Q: What does r²SCAN give for tetragonal LaTe2 (lanthanum ditelluride) (P4/nmm)?
A: The formation energy from the elements is -1.6 eV per atom.

Q: What does r2SCAN+rVV10 give for hexagonal Mg2GaN (P63/mmc)?
A: The solar-weighted absorptance of a planar surface is 37 %, the LSPR quality factor −ε′/ε″ (λ = 633 nm) is 1.52, the optical reflectivity at a wavelength of 633 nm is 63 %, the visible light transmittance of a film 10 nm thick is 58 % and the reflectance difference between polarizations at 633 nm is 60 points.

Q: What does r2SCAN with independent particles and HSE06's gap give for rhombohedral sodium hexafluoroarsenate (gap: HSE06, wavelength: 589, thickness: 500)?
A: The ε_∞ (IPA) is 1.87.

Q: What does r²SCAN give for chalcopyrite-type CuPN2?
A: The ρ_calc is 5.32 g/cm3, the ΔE vs. competing phases is 16 meV per atom and the cohesive energy (E_coh) is 4.48 eV per atom.

Q: What does HSE give for KMg4InAs4 (I-4m2)?
A: The computed minimum direct band gap is 1.08 eV.

Task: estimate the HSE result for SrO (Pm-3m).
Answer: computed minimum direct band gap 4.39 eV, ρ_calc 5.78 g/cm3 and ΔE vs. competing phases 409 meV per atom
As measured, SrO (Fm-3m) has a smallest direct gap of 5.79 eV (at X, at an unstated temperature, by optical measurements, on a single crystal). As measured, SrO (rock-salt, Fm-3m) has a density of 5.1 g/cm³.

Task: estimate the r²SCAN result for tetragonal CsNaTe (P4/nmm).
Answer: optical dielectric constant calculated with r2SCAN 3.97

Q: What does r2SCAN+rVV10 give for orthorhombic RbNa2Nb3O9 (Pmc21)?
A: The lowest Γ-point optical vibrational wavenumber is 44 cm^-1 and the ω_max(Γ) with LO–TO splitting is 923 cm^-1.

Task: estimate the r²SCAN result for hexagonal ScTcSi (P-62m).
Answer: volume 16 Å³/atom

Task: estimate the r2SCAN+rVV10 result for monoclinic Cs2Ca2Zn2Te7 (C2/m).
Answer: formation energy from the elements -1.1 eV per atom

Task: estimate the r2SCAN+rVV10 result for Lu2Ni2Pb (Cmmm).
Answer: volume 19 Å³/atom

Task: estimate the HSE result for alpha-tellurium dioxide (P41212).
Answer: formation energy from the elements -0.9 eV per atom
In experiments on it, the formation enthalpy is -323.6 kJ/mol (298 K).

Task: estimate the r2SCAN with independent particles and HSE06's gap, at long wavelengths result for rhombohedral LiSr2ReO6 (R-3).
Answer: zero-frequency birefringence at the independent-particle level 0.005 and independent-particle refractive index in the long-wavelength limit 2.22

Q: What does r²SCAN give for monoclinic MgAs2O4 (P21/c)?
A: The formation energy from the elements is -1.8 eV per atom.

Q: What does r²SCAN give for Ti3PO2 (P-3m1)?
A: The ρ_calc is 4.91 g/cm3, the ΔE vs. competing phases is 360 meV per atom, the cohesive energy (E_coh) is 5.81 eV per atom and the DOS at the Fermi level is 0.49 per eV per atom.

Q: What does r²SCAN give for tetragonal CuBe2AlB2 (P-4m2)?
A: The room-temperature resistivity is 8 μΩ cm.